Benchmark for antiperovskite Yb3SnO

### Lattice constant a
| source | value | notes |
|---|---|---|
| DFT (PBE) | 4.751 Å | calculated |
| expt. | 4.837 Å | diffraction |

### Volume
| source | value | notes |
|---|---|---|
| MACE-MPA-0 (machine-learned potential) | 21.99 Å³/atom | calculated |
| DFT (PBE) | 21.45 Å³/atom | calculated |
| r²SCAN+rVV10 | 21.17 Å³/atom | calculated |
| r2SCAN meta-GGA | 21.55 Å³/atom | calculated |
| expt. | 22.63 Å³/atom | diffraction |